| Crystal | Symmetry | System | Functional | Remark | Result | lab value |
|---|---|---|---|---|---|---|
| orthorhombic ordered Sn0.5Ge0.5Se | Pmn2_1, #31 | - | rVV10 | - | density 5.381 g/cm³; mean distance to the nearest neighbour 2.716 Å; lattice constant a 4.085 Å; lattice constant b 11.52 Å; lattice constant c 4.580 Å; mean distance from the Se site to its 3 nearest neighbours 2.734 Å | - |
| rock-salt LiCl | Fm-3m | +1% biaxial strain in the (001) plane | PBE+D4 | - | volume 16.6 Å³ per atom | unstrained LiCl (Fm-3m): volume = 17.00 Å³/atom (diffraction) |
| trigonal In2Ga3AlP6 (indium gallium aluminum phosphide) | P3m1, #156 | - | r2SCANh | - | theoretical band gap 1.86 eV | - |
| cubic Cs | Im-3m, #229 | uniaxial strain ε = -1.6% along [001] | r²SCAN | - | density of states within about 0.2 eV of the Fermi level 1.180 states/eV per atom; mean Fermi velocity 6.154 10⁵ m/s | - |
| Cr2O3 | R-3c | - | BLYP | doubtful | mean electron effective mass 3.52 electron masses | - |
| orthorhombic MoAg intermetallic | Cmmm, #65 | +1% biaxial strain parallel to (100) | MACE-MPA-0 (machine-learned potential) | - | energy relative to the unstrained cell 0.510 meV/atom; mean in-plane stress, positive in tension 0.480 GPa | - |
| cubic ZnSe | - | +2% biaxial strain parallel to (001) | RPBE | - | energy relative to the unstrained cell 3.776 meV/atom; mean in-plane stress, positive in tension 1.161 GPa | - |
| tetragonal TeBr2 | P4_2/mnm, #136 | fixed TeI2 cell | GLLB-SC | - | theoretical smallest direct gap 1.164 eV | - |
| trigonal Cr2NCl | P3m1, #156 | - | PET-OMat-S (machine-learned potential) | - | shear modulus (Hill average) 31.94 GPa; Young's modulus (Hill average) 81.74 GPa; elastic constant C11 163.9 GPa; elastic constant C12 106.9 GPa; elastic constant C13 10.43 GPa; elastic constant C33 70.51 GPa | - |
| InAlPSb | R3m | - | GGA-PBE | - | density 4.334 g/cm³; mean distance to the nearest neighbour 2.510 Å; lattice constant a 4.314 Å; lattice constant c 21.00 Å; mean distance from the P site to its first shell of neighbours 2.375 Å | - |
| rhombohedral LaScAl2O6 (lanthanum scandium aluminum oxide) | R32, #155 | - | GGA-PBE | - | mean electron effective mass 2.15 electron masses | - |
| rhombohedral ordered In0.25Ga0.5Al0.25Sb | R3m, #160 | +1% biaxial strain parallel to (11-20) | PET-OMAD-S (machine-learned potential) | - | volume 30.6 Å³ per atom | - |
| monoclinic Hf2Ta3WC6 (hafnium tantalum tungsten carbide) | C2, #5 | uniaxial strain ε = -1% along [100] | SevenNet-l3i5 (machine-learned potential) | - | volume 11.5 Å³ per atom | - |
| rhombohedral ordered AlP0.4As0.6 | R3m, #160 | - | MACE-MPA-0+D3(BJ) (machine-learned potential) | - | formation energy -0.48 eV per atom | - |
| orthorhombic MgSiP2 | Pna2_1, #33 | - | GGA-PBE | doubtful: it includes the strain energy of another functional's geometry | formation energy -0.44 eV per atom | - |
| tetragonal TiNb2MoCo8 intermetallic | P-4m2, #115 | - | r²SCAN | doubtful | net magnetic moment 1.09 μB per atom | - |
| ordered ZrS0.5Se1.5 | - | 2D form | GGA-PBE | - | formation energy -1.41 eV per atom | - |
| trigonal ScGa2Al3N6 (scandium gallium aluminum nitride) | P3m1, #156 | - | GGA-PBE | - | elastic constant C13 96.33 GPa; elastic constant C33 322.1 GPa; elastic constant C44 66.52 GPa; Poisson's ratio (Hill average) 0.284; longitudinal speed of sound in a polycrystal 8.369 km/s; transverse speed of sound in a polycrystal 4.600 km/s | - |
| Ge2Sc2Te5 | P-3m1 | +3% uniaxial strain along [1-100], other dimensions held | rVV10 | - | mean distance to the nearest neighbour 2.970 Å; shortest distance from Ge to its first shell of neighbours 3.027 Å; longest distance from Ge to its first shell of neighbours 3.081 Å | - |
| Fe3PdPtNi | P4mm | - | GGA-PBEsol | not the ground state | density of states within about 0.2 eV of the Fermi level 1.035 states/eV per atom; spin polarisation near the Fermi level -70.52 %; largest spin moment on one atom 2.985 μB | - |
| SiGe5N8 | Pm | +1% biaxial strain in the (001) plane | rSCAN | - | theoretical band gap 2.50 eV | - |
| hexagonal InY6Li intermetallic | P-6m2, #187 | - | PET-MAD-S 1.6 (machine-learned potential) | - | volume 29.0 Å³ per atom | - |
| monoclinic MgPb4Se3Te2 | Cm, #8 | [100]–[010] shear strain: +2.25% | GGA-PBE | - | mean distance to the nearest neighbour 2.932 Å; shortest distance from Te to its first shell of neighbours 3.020 Å; longest distance from Te to its first shell of neighbours 3.430 Å | - |
| monoclinic ordered PbSn2S1.5Se1.5 | Pm, #6 | - | rSCAN | - | volume 27.3 Å³ per atom | - |